Q: What does r2SCAN-L give for MoPt2-type VPt₂ [Immm]?
A: The V spin magnetic moment m_s is 0.00 μB.

Task: estimate the r2SCAN+rVV10 result for half-Heusler TiNiSb (remark: in its own antiferromagnetic order).
Answer: total magnetic moment per atom 0.00 μB/atom

Task: estimate the SCAN result for C49 zirconium disilicide.
Answer: isotropic shear modulus 100 GPa, isotropic Young's modulus 240 GPa, ν (polycrystalline) 0.195, c11 249 GPa, c12 77.6 GPa and c13 88.0 GPa
Measurements on it find a Young's modulus of 259.97 GPa and a Poisson's ratio of 0.22.

Task: estimate the HSEsol result for half-Heusler HfCoSb [F-43m].
Answer: c33 330 GPa, c44 87.9 GPa and c66 87.9 GPa

Q: What does MS2 give for alpha-MnMoO4 [C2/m]?
A: The formation energy is -1.91 eV per atom.
Experiment gives it a formation enthalpy of -284.8 kcal/mol (298 K, solution calorimetry).

Task: estimate the revTPSS result for α-MgH2 [P42/mnm].
Answer: a-axis length 4.459 Å and c 2.997 Å
When it is measured, a = 4.503, c = 3.012 Å (α, rutile type).

Task: estimate the r2SCAN0 result for 1T-PtS2 [P-3m1] (remark: the highest polar mode's).
Answer: transverse optical phonon frequency at the Γ point 353 1/cm

Task: estimate the revPBE result for Heusler Fe₂VSn (remark: in its own antiferromagnetic order).
Answer: total magnetic moment per atom 0.00 μB/atom

Q: What does DFT-PBE give for La₁₀OSe₁₄ [I4₁/acd]?
A: The calculated band gap is 1.55 eV.

Task: estimate the BLYP result for L21 Ru₂TiGe.
Answer: a-axis length 6.170 Å
In the lab, Ru2TiGe (Fm-3m) shows a = 6.034 Å (polycrystal, 300 K, powder X-ray diffraction).

Q: What does DFT-PBE give for MgCu2-type YFe₂?
A: The average volume per atom is 16.0 Å³/atom.

Task: estimate the PBE0 result for Cs₂In₂(Te₄O₁₀)(TeO₃)₂ [P-1].
Answer: calculated band gap 5.17 eV

Task: estimate the LAK result for FeSi-type manganese silicide.
Answer: calculated band gap 0.00 eV
Experimentally, it has a band gap of 0 eV (a metal, no gap).

Q: What does DFT-PBE give for IrS₂ (iridium disulphide) [Pnma]?
A: The calculated band gap is 0.48 eV.
As measured, IrS2 (Pnma) has an optical gap of 0.9 eV (300 K, direct).

Q: What does r2SCANh give for Rb₃Nb₂AsSe₁₁ [Cc]?
A: The a-axis length is 15.243 Å, the lattice constant b is 13.564 Å, the c is 10.158 Å and the β is 99.26 deg.

Q: What does HSE06+D3 give for wurtzite beryllium monoxide [P6₃mc]?
A: The ω_max(Γ) with LO-TO splitting is 1142 1/cm.
When BeO (P63mc) is measured, the zone-centre LO phonon is 1097 cm⁻¹ (wurtzite (bromellite), E1).